Computed values

| compound | space group | method | remark | cell volume per atom [Å³ per atom] | experimental value |
|---|---|---|---|---|---|
| chalcopyrite cadmium silicon arsenide | - | HSE06 | - | 24 | - |
| trigonal selenium | - | rev-vdW-DF2 | doubtful: two programs disagree under rev-vdW-DF2 | 26 | volume = 27.10 Å³/atom (diffraction) |
| Sn2SeTe | Pmmn, no. 59 | r2SCAN | - | 30 | - |
| Sn3GeTe4 | R3m, no. 160 | HSE06 | - | 32 | - |
| Sn3GeS2Se6 | P3m1, no. 156 | SevenNet-0+D3(BJ) (machine-learned potential) | - | 24 | - |
| Ca3AlGaAs4 | C2, no. 5 | LDA | - | 23 | - |
| cubic perovskite barium zirconium sulfide | - | r2SCAN | - | 25 | - |
| V5Cr | P4/mmm, no. 123 | r2SCAN+rVV10 | - | 13 | - |